Calculated properties

According to an optimally tuned hybrid with spin-orbit coupling, InZn<sub>2</sub>AgSe<sub>4</sub> (space group I-42m, #121) has a theoretical band gap of 1.78 eV.
According to HSE06 hybrid DFT, elpasolite ScNaK<sub>2</sub>F<sub>6</sub> has a theoretical band gap of 9.32 eV.
At the r2SCAN meta-GGA level, CuAlTe<sub>2</sub> (copper aluminum ditelluride) (space group I-42d, #122) shows a theoretical band gap of 1.65 eV. Experiment gives CuAlTe2 (I-42d) a band gap of 2.06 eV.
At the HSEsol level, chalcopyrite MgSiAs2 (space group I-42d) shows a theoretical band gap of 1.68 eV. Measurements on it find an optical gap of 1.83 eV (at an unstated temperature).
According to DD-r2SCANH, MgB2O4 (space group Pbcn) has a theoretical band gap of 9.38 eV.
According to HSE06 hybrid DFT, Bi<sub>4</sub>Au<sub>3</sub>Sm<sub>3</sub> (space group I-43d, #220) (remark: 4f levels left out) has a theoretical band gap of 0.74 eV.
At the HSE06 hybrid DFT level, Bi<sub>2</sub>CaSe<sub>4</sub> (space group R-3m, #166) shows a theoretical band gap of 1.50 eV.
According to HSE06 hybrid DFT, ScTaP<sub>2</sub>O<sub>12</sub>S (space group Cc, #9) has a theoretical band gap of 4.93 eV.
At the HSE06 hybrid DFT level, NdSiS3 (space group P21/c) (remark: 4f levels left out) shows a theoretical band gap of 3.02 eV.
At the DD-r2SCANH with spin-orbit coupling level, Ta<sub>2</sub>Ca<sub>4</sub>O<sub>9</sub> (space group P-3c1, #165) shows a theoretical band gap of 7.55 eV.
According to HSE06 hybrid DFT, Pt<sub>2</sub>Se<sub>3</sub> (space group R-3m, #166) has a theoretical band gap of 0.00 eV.
According to HSE06 hybrid DFT, PtCuSbS<sub>3</sub> (space group P2<sub>1</sub>2<sub>1</sub>2<sub>1</sub>, #19) has a theoretical band gap of 1.28 eV.
At the HSE06 hybrid DFT level, InSc<sub>3</sub>S<sub>6</sub> (space group C2, #5) shows a theoretical band gap of 2.23 eV.
At the r2SCAN meta-GGA level, Co<sub>8</sub>TaTi<sub>3</sub> (space group R3m, #160) shows a theoretical band gap of 0.00 eV.
At the HSE06 hybrid DFT level, Sr4BiNTe (space group I4mm) shows a theoretical band gap of 1.34 eV.
At the HSE06 hybrid DFT level, Cu2ZnGeTeS3 (space group Cm) shows a theoretical band gap of 1.13 eV.